Simulation summary

1. Mg₂YTaO₆ (magnesium yttrium tantalum oxide) (No. 146): DFT-PBEsol ΔHf -3.10 eV per atom
2. Ga₇NP₃As₃ (No. 160), under 3 GPa: MACE-MPA-0 (machine-learned potential) mean atomic volume 20.0 Å³ per atom
3. Ta5Mn4Ni (P4/mmm), at 16 GPa: DFT (LDA) density of states within about 0.2 eV of the Fermi energy 0.561 states/eV per atom
4. WO3 (P-421m), +4.5% shear strain between [110] and [001]: DFT-PBEsol (remark: doubtful) orientationally averaged effective hole mass (harmonic average) 1.670 m_e
5. C2MgN2Se2 (P21/c): r²SCAN+D3(BJ) orientationally averaged effective hole mass (harmonic average) 1.374 m_e
6. intermetallic WRu₄Al₃ (No. 65): PET-MAD-S 1.6 (machine-learned potential) mean atomic volume 13.7 Å³ per atom
7. GaBiS₂ (gallium bismuth sulfide) (No. 15): DFT-r2SCAN ΔHf -0.51 eV per atom
8. ordered Hg₀.₇₅Mg₀.₂₅S (No. 38): B1WC calculated minimum vertical band gap 1.097 eV
9. Mg₃AlB₈ (magnesium aluminum boride) (No. 191): PET-MAD-S 1.6 (machine-learned potential) shear modulus (VRH average) 116.3 GPa, aggregate Young's modulus Y (VRH) 270.6 GPa, elastic tensor component C11 394.2 GPa, elastic tensor component C12 72.41 GPa, elastic tensor component C13 7.15 GPa, elastic tensor component C33 277.3 GPa
10. Hf3Ta5N8 (Amm2): DFT-r2SCAN ΔHf -1.44 eV per atom
11. MnCoZrSi₂ (manganese cobalt zirconium silicide) (No. 119): MACE-MPA-0 (machine-learned potential) lowest Γ-point phonon frequency excluding acoustic modes (imaginary reported as negative) 144.9 cm⁻¹
12. FeGe₂F₆ (No. 2): r²SCAN+rVV10 mean atomic volume 14.8 Å³ per atom
13. C₄H₃IN₂ (No. 62): rVV10 average electron effective mass 1.02 m_e
14. foordite (SnNb₂O₆): PET-OMat-S (machine-learned potential) mean atomic volume 13.7 Å³ per atom [experiment: volume = 12.87 Å³/atom (diffraction)]
15. Y₃CoTe (yttrium cobalt telluride) (No. 11), [010]–[100] shear strain: +3%: DFT-r2SCAN calculated band-gap energy 0.00 eV
16. MnAl6 (Cmcm), -1.6% uniaxial strain along [010]: PET-OMat-S (machine-learned potential) elastic strain energy 1.867 meV/atom, uniaxial stress (tension positive) -2.417 GPa
17. intermetallic V₅Ta₃ (No. 123): PET-OMAD-S (machine-learned potential) mean atomic volume 14.7 Å³ per atom
18. anticotunnite Li₂O, ε = +1.5% along [001], all other strain components zero: DFT-r2SCAN (remark: doubtful: the differences between the cells may be largely numerical noise or rounding) average electron effective mass 0.83 m_e
19. LiMgLa₂Ir₂Si₄ (No. 21): DFT-HSE06 (remark: doubtful: it includes the strain energy of another functional's geometry) ΔHf -0.79 eV per atom
20. ordered GaP₀.₈₇₅Sb₀.₁₂₅ (No. 121): DFT-HSE06 calculated minimum vertical band gap 1.931 eV
21. Ga₃B₃As₄Sb₂ (No. 156): MACE-MPA-0 (machine-learned potential) elastic tensor component C44 29.95 GPa, Poisson's ratio (Hill) 0.315, empirically predicted hardness HV 4.566 GPa, longitudinal wave speed cL in a polycrystal 4.555 km s⁻¹, polycrystalline transverse sound velocity 2.367 km s⁻¹, θD from the mean sound velocity 289.9 K
22. BaHfP₂ (barium hafnium phosphide) (No. 166): r²SCAN+SOC ΔHf -1.32 eV per atom
23. Mg₂Cd₅STe₆ (No. 8): DFT-PBEsol average electron effective mass 0.10 m_e
24. CaCuAl₄Ge₂ (calcium copper aluminum germanide) (No. 166): DFT-r2SCAN calculated band-gap energy 0.00 eV